* C15 TiCo2: r²SCAN electric field gradient (EFG) V_zz at titanium nuclei 0.00 ×10²¹ V/m², electric field gradient (EFG) V_zz at cobalt nuclei -5.50 ×10²¹ V/m², η_Q(Co) 0.00, absolute value of eQV_zz/h at the cobalt nucleus 55.8 MHz, highest nuclear quadrupole resonance frequency of cobalt 12.0 MHz
* KPtSn3 (I4mm): r²SCAN per-atom electron population of the occupied Sn(5p) states 2.6, tin 5p band centre (filled states only, Fermi level at zero) -2.86 eV
* Ta2O5 (Cm): r²SCAN atomic volume 13 Å3/atom; vs experiment: Ta2O5 (Pmmm): volume = 12.73 Å³/atom (diffraction)
* Cu14AuGe (Amm2): r²SCAN shortest Cu–Cu distance 2.50 angstrom, first-neighbor distance r(Cu–Au) 2.57 angstrom, first-neighbor distance r(Cu–Ge) 2.57 angstrom
* KLiThTe3 (P21/m): r2SCAN+rVV10 ⟨q_Bader⟩(K) 0.82 e, ⟨q_Bader⟩(Li) 0.87 e, ⟨q_Bader⟩(Th) 2.05 e, ⟨q_Bader⟩(Te) -1.25 e
* CaSn(H2PO2)6 (R-3): r2SCAN+rVV10 formation energy per atom -1.4 eV/atom
* TaTe3 (Cmcm): HSE calculated band gap 0.0 eV
* Ba2Pd4AgSn3 (P-4m2): r²SCAN atomic volume 24 Å3/atom
* Sc5NiIn2 (Pbam): r²SCAN electronic density of states at the Fermi level N(E_F) 0.71 per eV per atom
* Al2AmCl8 (P2/c): r2SCAN+rVV10 atomic volume 27 Å3/atom
* MgMn8Si10O30 (P1): r2SCAN+U m* of holes at 6° from the a-axis 5.7 mₑ, effective hole mass along a direction 11 degrees from the crystallographic b axis 12 mₑ
* Ni2IrPd (P4/mmm): r²SCAN bandwidth of hyperbolic dispersion 0.00 eV, avg. Im ε_inter for λ from 800 to 2500 nm 103
* Na5SbO5 (C2/c): r²SCAN distance to the convex hull 0.0 meV per atom, cohesive energy 3.72 eV/atom, mass density 3.44 g/cm³, formation energy per atom including spin-orbit coupling -1.707 eV/atom
* AcPd4Cd (F-43m): r²SCAN atomic volume 19 Å3/atom
* CaMg14Al (Amm2): r²SCAN ⟨q_Bader⟩(Ca) 1.16 e, ⟨q_Bader⟩(Mg) 0.14 e, ⟨q_Bader⟩(Al) -2.78 e
* MgSn3Br2Cl6 (C2/m): r2SCAN+rVV10 first-neighbor distance r(Mg–Cl) 2.49 angstrom, first-neighbor distance r(Sn–Cl) 2.84 angstrom, first-neighbor distance r(Sn–Br) 2.92 angstrom
* Hf2Fe2Ge2C (C2/m): r²SCAN electric field gradient (EFG) V_zz at germanium nuclei 7.69 ×10²¹ V/m², η_Q(Ge) 0.11, absolute value of eQV_zz/h at the germanium nucleus 36.5 MHz, highest nuclear quadrupole resonance frequency of germanium 6.07 MHz, electric field gradient (EFG) V_zz at carbon nuclei -1.20 ×10²¹ V/m², η_Q(C) 0.23
* MnNbMoO6 (P42nm): r2SCAN+U mean Bader atomic volume of manganese 9.4 Å3, mean Bader atomic volume of niobium 9.1 Å3, mean Bader atomic volume of molybdenum 9.5 Å3, mean Bader atomic volume of oxygen 12.7 Å3
* Ti3Zn5 (I4/mmm): r²SCAN avg. Im ε_inter for λ from 800 to 2500 nm 32
* Ba6RhPd (C2/m): r2SCAN+rVV10 electric field gradient (EFG) V_zz at rhodium nuclei -0.37 ×10²¹ V/m², η_Q(Rh) 0.94, electric field gradient (EFG) V_zz at palladium nuclei 1.85 ×10²¹ V/m², η_Q(Pd) 0.16, absolute value of eQV_zz/h at the palladium nucleus 29.5 MHz, highest nuclear quadrupole resonance frequency of palladium 8.80 MHz
* Ba6BiS2I3 (C2/m): r2SCAN+rVV10 first-neighbor distance r(Ba–S) 3.18 angstrom, first-neighbor distance r(Ba–Bi) 3.37 angstrom, first-neighbor distance r(Ba–I) 3.48 angstrom
* CoAsTe (Pbca): r²SCAN electric field gradient (EFG) V_zz at cobalt nuclei -2.69 ×10²¹ V/m², η_Q(Co) 0.34, absolute value of eQV_zz/h at the cobalt nucleus 27.3 MHz, highest nuclear quadrupole resonance frequency of cobalt 5.78 MHz, electric field gradient (EFG) V_zz at arsenic nuclei 20.5 ×10²¹ V/m², η_Q(As) 0.09
* Mn2InC (P63/mmc): r²SCAN electric field gradient (EFG) V_zz at manganese nuclei -0.12 ×10²¹ V/m², η_Q(Mn) 0.00, absolute value of eQV_zz/h at the manganese nucleus 0.964 MHz, highest nuclear quadrupole resonance frequency of manganese 0.289 MHz, electric field gradient (EFG) V_zz at indium nuclei -14.3 ×10²¹ V/m², η_Q(In) 0.00
* CaYCuSe2S (Cmcm): r²SCAN energy offset between the first and second valence bands 0.00 eV
* K2SnS6O21 (P-3): r²SCAN electron effective mass in the ab plane 3.0 mₑ, electron effective mass along the c axis 6.7 mₑ
* AgVCl5 (C2/c): r2SCAN+U+rVV10 mean Bader atomic volume of silver 22.1 Å3, mean Bader atomic volume of vanadium 9.8 Å3, mean Bader atomic volume of chlorine 33.0 Å3
* Ca8Pt2Au3 (Cmmm): r²SCAN reflectivity for light of wavelength 450 nm 54 %, reflectivity for light of wavelength 550 nm 66 %, reflectivity for light of wavelength 633 nm 70 %, reflectivity for light of wavelength 650 nm 70 %
* RbAu(SO4)2 (C2/m): r²SCAN first-neighbor distance r(S–O) 1.44 angstrom, first-neighbor distance r(Au–O) 2.01 angstrom, first-neighbor distance r(Rb–O) 2.91 angstrom
* Tm6UO12 (R-3): r²SCAN per-atom electron population of the occupied Tm(5d) states 1.2, barycentre of the filled part of the Tm 5d band referenced to the valence band edge E_v -2.29 eV, per-atom electron population of the occupied U(6d) states 1.7, barycentre of the filled part of the U 6d band referenced to the valence band edge E_v -3.51 eV, per-atom electron population of the occupied U(5f) states 2.4, barycentre of the filled part of the U 5f band referenced to the valence band edge E_v -1.97 eV
* CaCrTeO6 (P-31c): HSE calculated band gap 2.8 eV
* NdOF (Pnma): HSE (remark: 4f levels left out) calculated smallest direct gap 6.63 eV
* C9H24Ga2N2 (P2/c): r2SCAN+rVV10 shifted to the HSE06 gap zero-frequency electronic refractive index 1.63, electronic part of the relative permittivity (ε_el) 2.67, real refractive index (589 nm) 1.65, optical birefringence (λ → ∞) 0.019, birefringence Δn at 589 nm 0.022, Abbe number V_d 51